DFT results

Formula  Space group  Case  Method  Remark  Result  experiment
Zr₂Ag₂In₃Sn  Fmmm  -  HISS  -  atomic volume 21 Å^3/atom  -
θ-Ni₂Si  P6₃/mmc  -  WC  doubtful: it includes the strain energy of another functional's geometry  heat of formation -0.6 eV atom⁻¹  Ni2Si (orthorhombic, Pnma): formation enthalpy -34.1 kcal/mol, or -0.493 eV/atom (298 K)
BiSeBr  P2₁/m  -  DD-RSH-CAM  -  calculated smallest direct gap 2.475 eV  BiSeBr (Pnma): smallest direct gap 1.54 eV (film, room-temperature photoluminescence peak)
ordered PbCd₀.₅Zn₀.₅Se₂  Pm  under 0.5 GPa  DSH  -  calculated smallest direct gap 2.659 eV  -
Pb₃Ti₂SnO₉  Cm  under uniaxial strain of -4.5% in the [001] direction  r²SCAN  -  longest Sn–neighbour distance in the first coordination sphere 2.121 angstrom; average strain perpendicular to the loading direction 1.084 %  -
Pd3CoPtNi7  Pmm2  -  PET-OMat-S (machine-learned potential)  -  lowest optical phonon frequency at Γ (imaginary shown as negative) 81.32 cm-1  -
ScNi₂Si₃  I4/mmm  -  MS1  doubtful: it includes the strain energy of another functional's geometry  heat of formation -0.6 eV atom⁻¹  -
CoPt6Sn  P4/mmm  -  GGA-PBEsol  -  heat of formation -0.2 eV atom⁻¹  -